At the r2SCAN meta-GGA level, orthorhombic BaCu₂Te₂ (Pnma) shows a bulk modulus K of 52 GPa.

At the r2SCAN meta-GGA level, monoclinic Tb₂MgTiO₆ (P2₁/c) shows a bulk modulus K of 180 GPa.

According to r2SCAN meta-GGA, Ag6RhF12 (R-3) has a bulk modulus K of 65 GPa.

Experimentally, NiSi (Pnma) has a bulk modulus of 165 GPa (powder, 300 K, synchrotron X-ray diffraction in a diamond anvil cell). According to r2SCAN meta-GGA, orthorhombic nickel monosilicide (Pnma) has a bulk modulus K of 181 GPa.

According to r2SCAN+D4, trigonal Sb₂Se (P3̄m1) has a bulk modulus K of 34 GPa.

At the r2SCAN meta-GGA level, triclinic Mn₁₃Fe₂ (P1̄) shows a bulk modulus K of 84 GPa.

As measured, Ti2O3 (Pnma) has a bulk modulus of 296 GPa (powder, synchrotron X-ray diffraction in a diamond anvil cell). At the r2SCAN meta-GGA level, Th2S3-type dititanium trioxide (Pnma) shows a bulk modulus K of 258 GPa.

According to r2SCAN+rVV10, rhombohedral Sr₃InRhO₆ (R3̄c) has a bulk modulus K of 125 GPa.

At the r2SCAN meta-GGA level, orthorhombic TiVB₂ (Amm2) shows a bulk modulus K of 247 GPa.

According to r2SCAN meta-GGA, tetragonal V₃Rh₂ (I4/mmm) has a bulk modulus K of 211 GPa.

According to r2SCAN+U, hexagonal Ni₂Mo₃O₈ (P6₃mc) has a bulk modulus K of 193 GPa.

At the r2SCAN+U level, triclinic CaNiP₂O₇ (P1̄) shows a bulk modulus K of 87 GPa.

According to r2SCAN meta-GGA, orthorhombic La₃Zn₄Ga₄ (Immm) has a bulk modulus K of 72 GPa.

At the r2SCAN meta-GGA level, Dy6Pt2O (P21/c) shows a bulk modulus K of 73 GPa.

At the r2SCAN meta-GGA level, monoclinic PrGaTe₂ (P2₁/m) shows a bulk modulus K of 49 GPa.

According to r2SCAN meta-GGA, monoclinic Th₃Cu₂Ge₄ (C2/m) has a bulk modulus K of 115 GPa.

According to r2SCAN meta-GGA, Bi2O2Te (I4/mmm) has a bulk modulus K of 80 GPa.

According to r2SCAN meta-GGA, Sr2ScGaO5 (Ima2) has a bulk modulus K of 123 GPa.

At the r2SCAN meta-GGA level, triclinic Pr₂SiO₄(CN₂) (P1̄) shows a bulk modulus K of 101 GPa.

At the r2SCAN+rVV10 level, monoclinic Sb₄O₅Br₂ (P2₁/c) shows a bulk modulus K of 37 GPa.

At the r2SCAN+rVV10 level, CaGeTe2 (R-3m) shows a bulk modulus K of 47 GPa.

According to r2SCAN+rVV10, NaGaO2 (Pna21) has a bulk modulus K of 83 GPa.

At the r2SCAN meta-GGA level, orthorhombic La₃InTe₆ (Pnnm) shows a bulk modulus K of 48 GPa.

According to r2SCAN meta-GGA, tetragonal Ti₂Si (I4/mmm) has a bulk modulus K of 130 GPa.

At the r2SCAN+rVV10 level, monoclinic Cu₂ZnSnTe₃Se (Cm) shows a bulk modulus K of 57 GPa.

At the r2SCAN meta-GGA level, antiperovskite Mn₃InN (Pm3̄m) shows a bulk modulus K of 103 GPa.

At the r2SCAN meta-GGA level, hexagonal CsNa₆Hg₄ (P6̄m2) shows a bulk modulus K of 14 GPa.

At the r2SCAN+rVV10 level, PbZrO4 (P2/c) shows a bulk modulus K of 146 GPa.

At the r2SCAN meta-GGA level, tetragonal NaMgAs (P4/nmm) shows a bulk modulus K of 37 GPa.

At the r2SCAN+rVV10 level, tetragonal Cu₂AsS₄ (I4̄2m) shows a bulk modulus K of 48 GPa.

According to r2SCAN+rVV10, orthorhombic BaMg₂S₃ (Cmcm) has a bulk modulus K of 52 GPa.

According to r2SCAN meta-GGA, hexagonal SmPd₂Pt₃ (P6/mmm) has a bulk modulus K of 184 GPa.